First-principles data

We ran SevenNet-l3i5 (machine-learned potential) on TiCoSi (P4/nmm, No. 129) (at 5 GPa) and found that its volume is 12.9 Å³ per atom.
When LiIrS2 (P3m1, No. 156) is calculated with DFT-PBEsol, the volume is 16.9 Å³ per atom.
When SrZn (Cmcm, No. 63) is calculated with r²SCAN+D3(BJ), the volume is 30.5 Å³ per atom.
When lithium aluminum disulfide (LiAlS2) (I-42d, No. 122) is calculated with DFT (LDA), the volume is 19.0 Å³ per atom.
When Ta4Pd3Pt3 (Cmmm, No. 65) is calculated with DFT-r2SCAN, the volume is 15.9 Å³ per atom.
When Mg2AgAlTe4 (I-42m, No. 121) is calculated with DFT (LDA), the volume is 30.6 Å³ per atom.
When Sc6SnSi2Te3 (C2/m) is calculated with DFT-r2SCAN, the volume is 24.1 Å³ per atom.
When copper(I) tetrathiophosphate (Cu3PS4) (I-42m, No. 121) is calculated with DFT (LDA), the volume is 16.4 Å³ per atom. Experiment gives Cu3PS4 (Pmn21) a volume of 17.52 Å³/atom (diffraction).
When InGaSTe (Pm, No. 6) (+1% biaxial strain parallel to (001)) is calculated with DFT-PBEsol, the volume is 26.2 Å³ per atom.
When Sr3CaN2Br2 (R-3m, No. 166) is calculated with DFT-r2SCAN, the volume is 23.4 Å³ per atom.
We ran DFT (LDA) on rock salt tantalum(IV) carbide and found that its volume is 10.8 Å³ per atom. In the lab, it shows a volume of 11.04 Å³/atom (diffraction).
We ran DFT-PBEsol on SrLa2InN (P4/mmm, No. 123) and found that its volume is 26.6 Å³ per atom.